Formula, Symmetry, Case, Functional, Remark, Result, experimental value
ordered In0.25Ga0.5Al0.25Sb0.75As0.25, P1, -, MACE-MPA-0 (machine-learned potential), -, longitudinal speed of sound in a polycrystal 3.994 km/s; transverse speed of sound in a polycrystal 2.178 km/s; elastic Debye temperature 233.7 K, -
InRh2Zn, Fm-3m, -, MACE-MPA-0 (machine-learned potential), without LO-TO splitting, highest zone-center phonon 185 cm⁻¹, -
tetrataenite (FeNi), -, +1.2% shear strain between [001] and [100], hybrid DFT (HSE06), doubtful: it relaxed to a cell whose proportions differ from the given one's by over 8%, magnetic moment 2.06 μB per atom, "unstrained FeNi (alloy, Fm-3m): saturation moment per atom = 1.64 μB (magnetic induction)"
Hf2TiTe6, P-3m1, "+2% biaxial strain in the (0001) plane, other dimensions held", r2SCAN+D3(BJ)-ATM, doubtful, energy relative to the unstrained cell 7.312 meV/atom, -
AsGa6N2P3, P3m1, +3% biaxial strain in the (0001) plane, DFT (r2SCAN), -, lattice constant a 3.773 Å; lattice constant c 17.91 Å; density 4.618 g/cm³; mean distance to the nearest neighbour 2.192 Å; shortest distance from N to its first shell of neighbours 1.943 Å; longest distance from N to its first shell of neighbours 2.237 Å, -
AgAu4Ni, P4/mmm, +3% shear strain between [100] and [001], MACE-MPA-0 (machine-learned potential), -, lowest optical phonon at the zone centre (negative if imaginary) 40.70 cm⁻¹, -
AlPt2SnSr, I-4m2, -, PET-MAD-S 1.6 (machine-learned potential), -, bulk modulus 97 GPa, -
NaGeP, P3m1, -, PET-MAD-S 1.6+D3(BJ) (machine-learned potential), -, shear modulus (Hill average) 34.13 GPa; Young's modulus (Hill average) 82.57 GPa; elastic constant C11 113.4 GPa; elastic constant C12 27.59 GPa; elastic constant C13 17.35 GPa; elastic constant C33 82.39 GPa, -
C3TaTi2W3, P3m1, -, rSCAN, -, volume 12.7 Å³ per atom, -
Nb2Pb, I4/mmm, -, LDA+SOC, -, density of states within about 0.2 eV of the Fermi level 0.477 states/eV per atom; mean Fermi velocity 4.280 10⁵ m/s, -
ordered Cs0.8Li0.2I, R-3m, -, DFT (r2SCAN), -, formation energy -1.76 eV per atom, -
Pt4SnZr, F-43m, -, DFT (r2SCAN), -, volume 17.6 Å³ per atom, -
Al5As4In2P3, R3m, -, DFT (PBEsol), -, hole mass (harmonic mean over directions) 0.270 m_e; shear modulus (Hill average) 37.58 GPa; Young's modulus (Hill average) 96.08 GPa; elastic constant C11 129.2 GPa; elastic constant C12 46.95 GPa, -
Zr2NbRh, P4/mmm, on the lattice of Zr2NbAu, DFT (r2SCAN), -, mean distance to the nearest neighbour 2.941 Å; mean distance from the Rh site to its 14 nearest neighbours 3.133 Å, -
BaPb3Se4, Cmmm, -, DFT (r2SCAN), without LO-TO splitting, highest zone-center phonon 153 cm⁻¹, -
GaAl3N3As, Pm, -, DFT (PBEsol), -, volume 13.1 Å³ per atom, -
scandium monoantimonide, P63/mmc, at 1 GPa, DFT (PBEsol), -, "resistivity times mean free path, ρλ (in the basal plane) 33.85 10⁻¹⁶ Ω m²; resistivity times mean free path, ρλ (along c) 52.45 10⁻¹⁶ Ω m²", -
Ni2CuSn, I-4m2, -, DFT (r2SCAN), -, "density of states within about 0.2 eV of the Fermi level 0.572 states/eV per atom; mean Fermi velocity 5.565 10⁵ m/s; Drude plasma energy (mean over directions) 6.259 eV; Drude plasma energy (in the basal plane) 6.183 eV; Drude plasma energy (along c) 6.409 eV; resistivity times mean free path, ρλ (mean over directions) 7.441 10⁻¹⁶ Ω m²", -
titania, Pa-3, on the lattice of GeO2, r2SCAN+D3(BJ)-ATM, -, highest zone-centre vibration of the computed cell 794.5 cm⁻¹, -
ordered MgS0.25Se0.25Te0.5, Cm, -, SevenNet-0 (machine-learned potential), -, volume 29.4 Å³ per atom, -
As4BePbSnZn, I-4, -, DFT (LDA), doubtful: it includes the strain energy of another functional's geometry, formation energy -0.07 eV per atom, -
HgMn5S2Te4, P3m1, -, DFT (PBEsol), not the ground state, formation energy -0.03 eV per atom, -
Al6MnReRh4, I4/mmm, -, vdW-DF-cx, -, theoretical band gap 0.00 eV, -
LiNa2O9, Imm2, -, SevenNet-0 (machine-learned potential), doubtful: it relaxed to a cell whose proportions differ from the given one's by over 8%, elastic Debye temperature 246.0 K, -
MgMn3SeTe3, C2, -, hybrid DFT (HSE06), doubtful: it includes the strain energy of another functional's geometry, formation energy -0.83 eV per atom, -
1T-HfSe2, P-3m1, -0.8% uniaxial strain along [11-20], r2SCAN+D3(BJ), without LO-TO splitting, highest zone-center phonon 225 cm⁻¹, -
Mn4Fe2GeSi, P-4m2, at 4 GPa, PET-OMat-S (machine-learned potential), -, lowest optical phonon at the zone centre (negative if imaginary) 155.8 cm⁻¹, -
AgNi2Sn, P63/mmc, on the lattice of Ni2InSn, DFT (LDA), -, density of states within about 0.2 eV of the Fermi level 0.629 states/eV per atom, -
CaLa2Zn, P4/mmm, -, r2SCAN+SOC, -, formation energy -0.14 eV per atom, -
MoO6V3, R3, -, hybrid DFT (HSE06), doubtful, theoretical band gap 0.70 eV, -
AlC4HfTi2, Pmmm, -, LAK, -, density of states within about 0.2 eV of the Fermi level 0.351 states/eV per atom, -
barium monosilicide, Cmcm, -, DFT (PBEsol), doubtful, mean Fermi velocity 3.285 10⁵ m/s, -